Calculated properties

Formula & Space group & Case & Theory & Remark & Result & measured \\
\hline
hexagonal Zr2CoAs2 & No. 194 & - & LDA & - & magnetic moment 0.1 μB/atom & - \\
CIN & Pmmn & at 1.5 GPa & PET-OMat-S+D3(BJ) (machine-learned potential) & doubtful: it relaxed to a cell whose proportions differ from the given one's by over 8% & volume 23 Å³/atom & - \\
K2AgAsSeS3 & Cm & - & GGA-PBEsol & - & mean distance from the K site to its 4 nearest neighbours 3.134 Å & - \\
rhombohedral Ta2WCo9 & No. 160 & under biaxial strain of +0.5% in the (10-10) plane & MACE-MPA-0 (machine-learned potential) & - & volume 12 Å³/atom & - \\
tetragonal Zr2PdNiCu2In2 & No. 115 & - & GGA-PBEsol & - & volume 16 Å³/atom & - \\
tetragonal HfCo2Ni2In3 & No. 115 & - & TASK & - & density of states within about 0.2 eV of the Fermi level 0.225 states/eV per atom; spin polarisation near the Fermi level 2.74 %; largest spin moment on one atom 1.585 μB & - \\
tetragonal FeCoPt2 & No. 123 & constrained to the MoCoPt2 lattice & AM05+SOC & - & theoretical band gap 0.0 eV & - \\
monoclinic Ga4TiO8 & No. 12 & at 2 GPa & r²SCAN & - & lattice constant a 12.18 Å; lattice constant b 3.025 Å; lattice constant c 9.495 Å; density 5.230 g/cm³; mean distance to the nearest neighbour 1.872 Å; shortest distance from O to its first shell of neighbours 1.825 Å & - \\
wolframite-type gallium tantalate & - & under biaxial strain of +1% in the (001) plane & MACE-MPA-0+D3(BJ) (machine-learned potential) & - & volume 11 Å³/atom & - \\
monoclinic CuP2MoSe6 & No. 5 & - & HSE06 & - & magnetic moment 0.3 μB/atom & - \\
tetragonal TiCo4Al5 & No. 123 & - & MACE-MPA-0 (machine-learned potential) & - & bulk modulus 176 GPa & - \\
MoNb2Se3Te3 & P3m1 & - & SevenNet-l3i5 (machine-learned potential) & doubtful: it includes the strain energy of another functional's geometry & formation energy -0.5 eV/atom & - \\
Hf2ZrVN4 & Pmmm & on the lattice of Hf2ZrTiN4 & r²SCAN & - & magnetic moment 0.3 μB/atom & - \\
Co2Ir & I4/mcm & - & MS-PBEl & - & magnetic moment 1.4 μB/atom & - \\
tetragonal Sc4FePd & No. 123 & - & WC & doubtful: it includes the strain energy of another functional's geometry & formation energy -0.3 eV/atom & - \\
SnS2O8 & C2/m & at 1 GPa & LDA & - & electron effective mass 0.79 m_e & - \\
tetragonal ordered LaIr2Ge0.5Si1.5 & No. 115 & under biaxial strain of -3.6% in the (001) plane & N12 & - & density of states within about 0.2 eV of the Fermi level 0.631 states/eV per atom; energy relative to the unstrained cell 40.63 meV/atom; mean in-plane stress, positive in tension -10.65 GPa & - \\
orthorhombic Ni3Zn3Ga2 & No. 47 & - & r²SCAN & - & bulk modulus 147 GPa & - \\
tetragonal CrIrPd6 & No. 123 & - & LDA & - & density of states within about 0.2 eV of the Fermi level 1.466 states/eV per atom; spin polarisation near the Fermi level 16.78 %; largest spin moment on one atom 2.635 μB & - \\
trigonal Ni2PdSn2 & No. 156 & - & RPA@r2SCAN & - & formation energy -0.3 eV/atom & - \\
tetragonal Ba2Sc2O5 & No. 123 & at 9 GPa & MS2 & - & electron effective mass 0.70 m_e & - \\
rhombohedral GeSi6C & No. 160 & - & r²SCAN & - & volume 18 Å³/atom & - \\
Zr3Ir2RhAl3 & P-62m & - & PET-MAD-S 1.6 (machine-learned potential) & - & formation energy -1.0 eV/atom & - \\
rhombohedral Ir3Al3Si & No. 166 & - & r²SCAN & - & formation energy -0.7 eV/atom & - \\
AlCrRh4Ga2 & P4/mmm & - & r²SCAN & - & volume 13 Å³/atom & - \\
monoclinic Bi3SbSe2Te4 & No. 6 & under biaxial strain of -1% in the (010) plane & GW (G0W0 from r2SCAN) & - & theoretical band gap 0.5 eV & - \\
orthorhombic C2H10N2O5 & No. 18 & - & rVV10 & - & volume 8 Å³/atom & volume = 8.26 Å³/atom (diffraction) \\
tetragonal Pd5Ag2Sb & No. 139 & - & GGA-PBEsol & - & formation energy -0.3 eV/atom & - \\
trigonal HgMg2S2Se & No. 156 & - & LDA & - & volume 24 Å³/atom & - \\
tetragonal ordered MnAu5Al0.5In0.5 & No. 139 & NM calculation & BEEF-vdW & - & volume 19 Å³/atom & - \\
monoclinic RbKLiP & No. 11 & - & SevenNet-l3i5 (machine-learned potential) & - & formation energy -0.4 eV/atom & - \\
rhombohedral InGa2Al3As6 & No. 146 & - & PET-MAD-S 1.6+D3(BJ) (machine-learned potential) & - & elastic constant C44 29.76 GPa; Poisson's ratio (Hill average) 0.265; Vickers hardness (empirical estimate) 5.626 GPa; longitudinal speed of sound in a polycrystal 5.012 km/s; transverse speed of sound in a polycrystal 2.833 km/s; elastic Debye temperature 328.0 K & - \\